DFT results

[PBE+D3(BJ)] rhombohedral In4Ca4SbAs3 in R3m, no. 160, silicon on the antimony site, 1 out of 4 (remark: doubtful: it includes the strain energy of another functional's geometry): substitutional energy = 1.2 eV
[HSE] matlockite PbFCl, (100) slab, 10.2-Å-thick slab: calculated bandgap = 4.6 eV [measured: bulk PbFCl (P4/nmm): band gap = 5.2 eV (single crystal, reflection spectroscopy)]
[HSE06@PBE] tetragonal Ca4PSbO in I4mm, no. 107, (100) slab, 9.1-Å-thick slab: EA = 2.2 eV
[RPBE] trigonal CdHgSe2 in P3m1, no. 156, (11-20) slab, 8.8-Å-thick slab (remark: doubtful: it includes the strain energy of another functional's geometry): E_surf = 0.1 J/m2
[PET-OMAD-S (machine-learned potential)] fcc In, (110) slab, 8.5-Å-thick slab: E_surf = 0.5 J/m2 [measured: In (I4/mmm): mean surface energy = 0.63 J/m² (generally measured just below the melting point)]
[GGA-PBEsol] CaGaGeH in P3m1, Sn substituting for Ga, 1 in 9 (remark: doubtful: it includes the strain energy of another functional's geometry): substitutional energy = 1.4 eV
[GGA-PBE] HfTiGe2Si2 in C2, (100) surface, 4.3 Å film: WF = 4.2 eV
[LDA] trigonal ZnHgTe2 in P3m1, no. 156, chlorine on the tellurium site (next to 1 Hg and 3 Zn), 1 out of 18 (remark: doubtful): substitutional energy = 0.3 eV